DFT results

Compound	Space group	Method	Remark	Result	experimental value
Li2TaNbO6	R3, rhombohedral	HSE06 hybrid DFT	-	clamped-ion dielectric permittivity ε(∞) 4.48; refractive index n 2.12; birefringence magnitude 0.025; sub-gap reflectivity R 0.128; electronic polarizability volume 13.5 Å³ per formula unit	-
Be2(BO3)(OH)·H2O	P1, triclinic	HSE06 hybrid DFT	-	clamped-ion dielectric permittivity ε(∞) 2.38; refractive index n 1.54; birefringence magnitude 0.117; sub-gap reflectivity R 0.045; electronic polarizability volume 6.66 Å³ per formula unit	Be2(BO3)(OH)(H2O) (berborite): refractive index = 1.58 (at 589 nm)
orthorhombic PbBr2	-	r²SCAN and r²SCAN+rVV10	-	clamped-ion dielectric permittivity ε(∞) 5.56; ionic contribution to the dielectric constant 26.1; refractive index n 2.36; birefringence magnitude 0.104; sub-gap reflectivity R 0.164; electronic polarizability volume 13.0 Å³ per formula unit	refractive index = 2.53 (white light)
InSbS4	Imma	HSE06 hybrid DFT	-	clamped-ion dielectric permittivity ε(∞) 6.25; refractive index n 2.50; birefringence magnitude 0.263; sub-gap reflectivity R 0.184; electronic polarizability volume 21.9 Å³ per formula unit	-
TlP5	Pmc21, orthorhombic	r2SCAN meta-GGA	-	clamped-ion dielectric permittivity ε(∞) 10.1; refractive index n 3.19; birefringence magnitude 0.302; sub-gap reflectivity R 0.273; electronic polarizability volume 25.6 Å³ per formula unit; highest LO frequency of the IR-active modes 488 cm^-1	-
Cs5Nb2S4Br9	Immm, orthorhombic	HSE06 hybrid DFT	-	clamped-ion dielectric permittivity ε(∞) 3.38; refractive index n 1.84; birefringence magnitude 0.092; sub-gap reflectivity R 0.087; electronic polarizability volume 71.1 Å³ per formula unit	-
CaMg3(CO3)4	R32	HSE06 hybrid DFT	-	clamped-ion dielectric permittivity ε(∞) 2.59; refractive index n 1.61; birefringence magnitude 0.164; sub-gap reflectivity R 0.054; electronic polarizability volume 16.7 Å³ per formula unit	refractive index = 1.617 (huntite, at 589 nm, average index of fine-grained aggregate)
6H-Ba4Sb2O9	-	r2SCAN meta-GGA	has imaginary modes	clamped-ion dielectric permittivity ε(∞) 3.52; refractive index n 1.88; birefringence magnitude 0.022; sub-gap reflectivity R 0.093; electronic polarizability volume 28.8 Å³ per formula unit; highest LO frequency of the IR-active modes 751 cm^-1	-
α-FeC2O4·2H2O	-	r²SCAN+U+rVV10 and HSE06	-	clamped-ion dielectric permittivity ε(∞) 2.55; ionic contribution to the dielectric constant 2.43; refractive index n 1.60; birefringence magnitude 0.241; sub-gap reflectivity R 0.053; electronic polarizability volume 9.62 Å³ per formula unit	-
GaTiSbO6	P42nm, tetragonal	r2SCAN meta-GGA	-	clamped-ion dielectric permittivity ε(∞) 4.92; ionic contribution to the dielectric constant 18.1; refractive index n 2.22; birefringence magnitude 0.148; sub-gap reflectivity R 0.143; electronic polarizability volume 13.0 Å³ per formula unit	-
hexagonal RbZnF3	-	HSE06 hybrid DFT	-	clamped-ion dielectric permittivity ε(∞) 2.24; refractive index n 1.50; birefringence magnitude 0.005; sub-gap reflectivity R 0.040; electronic polarizability volume 5.04 Å³ per formula unit	RbZnF3 (Pm-3m): refractive index = 1.508 (powder, at 589 nm, grain immersion)
SrMgF4	Cmc21	r2SCAN meta-GGA	-	clamped-ion dielectric permittivity ε(∞) 2.10; ionic contribution to the dielectric constant 8.12; refractive index n 1.45; birefringence magnitude 0.024; sub-gap reflectivity R 0.033; electronic polarizability volume 5.09 Å³ per formula unit	-
Ag2HgGeS4	Pc, monoclinic	r2SCAN meta-GGA	-	clamped-ion dielectric permittivity ε(∞) 7.34; ionic contribution to the dielectric constant 5.47; refractive index n 2.71; birefringence magnitude 0.068; sub-gap reflectivity R 0.212; electronic polarizability volume 30.0 Å³ per formula unit	-
Ga3AlSb4	P-43m	HSE06 hybrid DFT	-	clamped-ion dielectric permittivity ε(∞) 12.7; refractive index n 3.56; birefringence magnitude 0.000; sub-gap reflectivity R 0.315; electronic polarizability volume 43.5 Å³ per formula unit	-
CaCd2Sb2	P-3m1, trigonal	HSE06 hybrid DFT	-	clamped-ion dielectric permittivity ε(∞) 12.5; refractive index n 3.54; birefringence magnitude 0.085; sub-gap reflectivity R 0.313; electronic polarizability volume 26.9 Å³ per formula unit	-
ZnGa2Te2S2	P1	HSE06 hybrid DFT	-	clamped-ion dielectric permittivity ε(∞) 6.99; refractive index n 2.64; birefringence magnitude 0.161; sub-gap reflectivity R 0.203; electronic polarizability volume 28.1 Å³ per formula unit	-